With MACE-MPA-0 (machine-learned potential), we obtain for ordered Ge1.25Si1.75C [Pm] (+2% [001] uniaxial strain, lateral dimensions fixed) an E(ε) − E(0) of 3.423 meV/atom and a uniaxial stress (+ tensile, − compressive) of 3.430 GPa.

Measurements on SeO2 (P42/mbc) find a refractive index of 1.76 (at 589 nm). Calculations on alpha-selenium dioxide with r2SCAN+D3(BJ) yield a strong optical absorption onset E_onset at 10 μm⁻¹ of 4.395 eV, an optical reflectance for 589 nm light of 13.25 %, a RI at 589 nm of 2.145, an imaginary part of the refractive index at 589 nm of 0.000, a RI at 193 nm of 1.896 and an imaginary part of the refractive index at 193 nm of 1.274.

When YBiO3 (defective fluorite-type cubic, Fm-3m) is measured, the smallest direct gap is 3.6 eV (film, spectroscopic ellipsometry and optical transmission). With HSE06, we obtain for YBiO3 [P-3m1] a theoretical energy band gap of 3.2 eV.

Calculations on Pt10InPb [Pmmm] with PET-MAD-S 1.6 (machine-learned potential) yield a volume per atom of 16 Å3/atom.

Calculations on Ga3Al5PAs7 [Pm] (+1.6% [001] uniaxial strain, lateral dimensions fixed) with GFN1-xTB (tight binding) yield an E(ε) − E(0) of 2.009 meV/atom and a uniaxial stress (+ tensile, − compressive) of 1.769 GPa.

Calculations on Cd3HgSSe3 [P3m1] with r2SCAN yield a ΔE_f of -0.6 eV/atom.

With optPBE-vdW, we obtain for Ba8LaYSe10 [P4] a density of states within about 0.4 eV of the Fermi energy of 0.382 states/eV per atom.

With EAM (force field), we obtain for Ag4Cu3Al [I4/mmm] (uniaxial strain ∥ [001]: +3.6%) an E(ε) − E(0) of 3.450 meV/atom and a uniaxial stress (+ tensile, − compressive) of 2.102 GPa.